Calculated properties

1. tetragonal ordered Ga<sub>0.5</sub>Al<sub>0.5</sub>Sb in P-4m2, no. 115: r2SCAN+rVV10 bulk modulus 57 GPa
2. tetragonal Al<sub>8</sub>Fe<sub>4</sub>Ca in I4/mmm, no. 139: r2SCAN atomic volume 14.8 A^3/atom
3. half-Heusler SnPdTi: strained cells' levels (r2SCAN, without spin-orbit coupling) hole deformation potential Ξ<sub>h</sub> 0.8 eV
4. rhombohedral YKTe<sub>2</sub>(10-14) slab in R-3m, no. 166: r2SCAN ionization energy 4.79 eV
5. TbAgO2 in R-3m: r2SCAN (remark: 4f moments left out) magnetic moment per atom 0.00 μB/atom
6. orthorhombic AlSb<sub>3</sub>O<sub>6</sub>(010) slab in Cmc2<sub>1</sub>, no. 36: r2SCAN surface energy σ 0.10 J m-2
7. 1T-SnSe<sub>2</sub>: r2SCAN+rVV10 atomic volume 26.3 A^3/atom [measured: volume 25.64 Å³/atom (diffraction)]
8. C14 Fe<sub>2</sub>Hf in P6<sub>3</sub>/mmc, no. 194: PBEsol average phonon-limited current spin polarization 21 %, maximum spin polarization of the phonon-limited current over all directions 30 %, magnitude of the average transport spin polarization (electron–phonon scattering only) 21 %, smallest principal value of the phonon-limited resistivity tensor at 300 K 39.49 μΩ·cm
9. trigonal SnPbO<sub>4</sub> in P3<sub>1</sub>21, no. 152: HSE06 theoretical minimum direct band gap 2.26 eV
10. Ca4Zr3O10 in Pbca: HSE06 magnetic moment per atom 0.00 μB/atom
11. Ca3Al3N5 in P-1, (010) surface: r2SCAN surface energy σ 1.49 J m-2
12. rhombohedral Hf<sub>6</sub>ON in R-3, no. 148: r2SCAN+rVV10 G-modulus 91 GPa, Young's modulus E 230 GPa
13. monoclinic Ti<sub>11</sub>O<sub>14</sub> in C2/m, no. 12: r2SCAN+DMFT at 600 K with no U on the anions, paramagnetic, from the conductivity under 0.5 eV plasma energy ħω_p from σ<sub>1</sub>(ω) below 0.5 eV in dynamical mean-field theory 4.65 eV
14. orthorhombic GaTi<sub>4</sub>N<sub>2</sub> in Cmcm, no. 63: r2SCAN r2SCAN plasma frequency 3.07 eV, line resistivity at 8 nm linewidth and 300 K (square cross-section, r2SCAN) 26.4 μΩ·cm, phonon-limited resistivity at 77 K from the Ziman formula (r2SCAN) 2.95 μΩ·cm, electron momentum relaxation time at 300 K (Drude model) 14.4 fs, phonon-limited (1/ρ)(dρ/dT) at T = 300 K from r2SCAN 0.431 % per K, resistivity anisotropy ρ<sub>max</sub>/ρ<sub>min</sub> (r2SCAN) 4.07
15. Be2TeS in I-42d: Boltzmann equation in r2SCAN wave-like tunneling fraction of the lattice thermal conductivity at 300 K from the Boltzmann transport equation with r2SCAN 0.47 %, max-to-min anisotropy ratio of the phonon thermal conductivity at 300 K from r²SCAN BTE calculations 1.12, minimum over directions of the lattice thermal conductivity κ<sub>l</sub> at 300 K from r2SCAN Boltzmann transport 30.82 W/(m·K), average relative linewidth ⟨Γ/ω⟩ at 300 K from the r2SCAN phonon Boltzmann equation 0.42 %, orientation-averaged phonon thermal conductivity at 300 K from r²SCAN Boltzmann transport calculations 32.09 W/(m·K), isotropically averaged lattice contribution to the thermal conductivity for a crystallite size of 20 nm at 300 K (DFT, r2SCAN) 4.39 W/(m·K)
16. Mg2V2O7 in C2/c: HSE06 atomic volume 13.4 A^3/atom [measured: Mg2V2O7 (P-1): volume 12.13 Å³/atom (diffraction)]